Q: What does r²SCAN+rVV10 give for γ-zirconium monohydride?
A: The calculated band-gap energy is 0.00 eV.

Q: What does HSE06 hybrid DFT give for trigonal PbMgGe2Cl14 [P-31c, trigonal]?
A: The calculated band-gap energy is 2.95 eV.

In the lab, LiInO2 (tetragonal, I41/amd) shows a band gap of 4.0 eV (powder, UV-vis diffuse reflectance).
Task: estimate the HSE06 hybrid DFT result for orthorhombic LiInO2 (lithium indium oxide) [Pna21, orthorhombic].
Answer: calculated band-gap energy 3.20 eV

Q: What does HSE06 hybrid DFT give for LiGaGeO4 [P4122]?
A: The calculated band-gap energy is 4.84 eV.

Q: What does r2SCAN meta-GGA give for hexagonal dysprosium platinum phosphide (DyPtP) [P-6m2, hexagonal] (remark: 4f levels left out)?
A: The calculated band-gap energy is 0.00 eV.

Q: What does rev-vdW-DF2 give for tetragonal TlAl4P3S2 [P-4m2, tetragonal]?
A: The calculated band-gap energy is 1.57 eV.

Q: What does r2SCAN meta-GGA give for triclinic TlZn26S26F [P1, triclinic]?
A: The calculated band-gap energy is 2.39 eV.

Measurements on Cu3NbSe4 (P-43m) find a band gap of 2.13 eV (optical).
Task: estimate the DD-r²SCANH with spin-orbit coupling result for sulvanite-type copper niobium selenide.
Answer: calculated band-gap energy 2.37 eV

Task: estimate the HSE06 hybrid DFT result for Cs2TiO3 [Cmcm].
Answer: calculated band-gap energy 5.11 eV

Q: What does HSE06 hybrid DFT give for KLaGeSe4 [P21]?
A: The calculated band-gap energy is 2.52 eV.

When Ni2ZrSn (Fm-3m) is measured, the band gap is 0 eV (Heusler, a metal, no gap).
Task: estimate the DFT (PBE) result for cubic Ni-Zr-Sn compound Ni2ZrSn [Fm-3m, cubic].
Answer: calculated band-gap energy 0.00 eV

Task: estimate the HSE06 hybrid DFT result for tetragonal copper aluminum iodide (CuAlI4) [I-4, tetragonal].
Answer: calculated band-gap energy 3.93 eV

Q: What does HSE06 hybrid DFT give for orthorhombic cesium sodium titanium oxide (CsNa3TiO4) [Cmcm, orthorhombic]?
A: The calculated band-gap energy is 4.82 eV.

Q: What does HSE06 hybrid DFT give for Sr3GaP3 [Cmce]?
A: The calculated band-gap energy is 1.38 eV.

Task: estimate the DD-r²SCANH with spin-orbit coupling result for cubic cesium palladium fluoride (Cs2PdF6) [Fm-3m, cubic].
Answer: calculated band-gap energy 7.87 eV

Q: What does HSE06 hybrid DFT give for monoclinic palladium gold titanium oxide (PdAu2TiO6) [C2/m, monoclinic]?
A: The calculated band-gap energy is 2.67 eV.